Simulation summary

Crystal	Space group	Case	Theory	Remark	Result	experimental value
AlBN2	P3m1, #156	-	GLLB-SC	-	reciprocal of the direction-averaged inverse hole effective mass 0.966 m_e	-
RbSnI3	Pm-3m	-	DFT (PBEsol)	-	aggregate compressional wave velocity VP 2.596 km/s; transverse wave speed cT in a polycrystalline solid 1.361 km/s; elastic-constant Debye temperature TD 126.1 K	-
Sc2SeTe2	-	two-dimensional crystal	optB88-vdW	-	calculated bandgap energy 0.74 eV	-
MnRuCo2Sn2	P-3m1, #164	-	DFT (LDA)	-	DOS within ~0.2 eV of EF 0.498 states/eV per atom; degree of spin polarisation around EF 49.94 %; largest local magnetic moment (spin contribution) 3.256 μB	-
IrPt2PdSi4	Pm, #6	-	DFT (r2SCAN)	-	DOS within ~0.2 eV of EF 0.224 states/eV per atom	-
HfZr2N3	P-3m1, #164	(0001) in-plane biaxial strain of -1%	DFT (PBE)	-	lattice parameter a 3.201 Å; c-axis length 16.03 Å; mass per unit volume 9.407 g/cm^3; mean nearest-neighbour distance 2.265 Å; shortest bond length from Hf to its first coordination sphere 2.240 Å; largest Hf–ligand distance in the first coordination shell 2.247 Å	-
Li14Fe2O9	P1	-	PBE+U	-	E_form -1.97 eV/atom	-
Hf4CN3	Pmmm, #47	-	DFT (PBE)	-	DOS within ~0.2 eV of EF 0.285 states/eV per atom	-
Cs2BrI	P4/mmm, #123	(001) in-plane biaxial strain of -1.5%	MACE-MPA-0 (machine-learned potential)	-	energy difference ΔE with respect to the unstrained lattice 1.664 meV per atom; direction-averaged in-plane stress σip (positive for tension) -0.394 GPa	-
LiAlSn2O6	R3, #146	-	rigid-ion Morse (force field)	-	cell volume per atom 10.6 A^3/atom	-
Ti2N2O	Cmc2_1, #36	+0.5% strain applied along the [100] axis	DFT (PBE)	doubtful: the k-points may have missed a band edge, or a crossing of bands	conduction-band effective mass 0.96 m_e	-
Cd2SeTe	P3m1, #156	-	DFT (PBE)	-	C33 66.62 GPa; C44 11.47 GPa	-
alpha-tantalum hemicarbide	-	-	DFT (PBEsol)	-	DOS within ~0.2 eV of EF 0.236 states/eV per atom; average electron speed at the Fermi level 4.384 10⁵ m/s	-
Ta2O5	Pmmn	-	HSE06+D3(BJ)	-	calculated smallest direct gap 4.524 eV	Ta2O5 (Amm2): band gap = 4.0 eV (powder, diffuse reflectance)
Si3C2Ge	Imm2, #44	+1.6% uniaxial deformation along [100], cell otherwise fixed	DFT (PBEsol)	doubtful	energy difference ΔE with respect to the unstrained lattice 2.164 meV per atom	-
aluminum chloride (AlCl3)	C2/m, #12	under an applied pressure of 1 GPa	DFT (LDA)	-	conduction-band effective mass 1.21 m_e	-
Sc6FeSb2	P-62m, #189	-	DFT (PBE)	-	DOS within ~0.2 eV of EF 0.971 states/eV per atom	-
MnP-type CrP	Pnma	-3% biaxial strain in the (100) plane	DFT (PBE)	-	largest Cr–ligand distance in the first coordination shell 2.365 Å; lattice strain perpendicular to the (100) planes 2.351 %	-
rhombohedral germanium telluride	-	-	PBE0@PBE	-	calculated bandgap energy 1.10 eV	optical gap = 0.5 eV
NaAuClBr	R3m, #160	-	MACE-MPA-0 (machine-learned potential)	-	cell volume per atom 30.6 A^3/atom	-
Mg5Zn3S7Se	P3m1, #156	-	PET-OMat-S (machine-learned potential)	-	G_VRH 21.76 GPa; Hill Young's modulus EH 57.98 GPa; C11 87.81 GPa; C12 44.88 GPa; C13 38.34 GPa; C33 99.80 GPa	-
Te2GeO6	P2_1/c, #14	-	GLLB-SC	-	calculated bandgap energy 6.00 eV	-
GaAlPSb	R3m, #160	-	DFT (PBE)	-	frequency of the lowest Γ-point optical mode (negative values denote imaginary frequencies) -53.11 1/cm	-
MoP2	C2/m	+3.38% shear strain between [010] and [001]	DFT (PBE)	-	mean nearest-neighbour distance 2.397 Å; shortest bond length from Mo to its first coordination sphere 2.468 Å; largest Mo–ligand distance in the first coordination shell 3.167 Å	-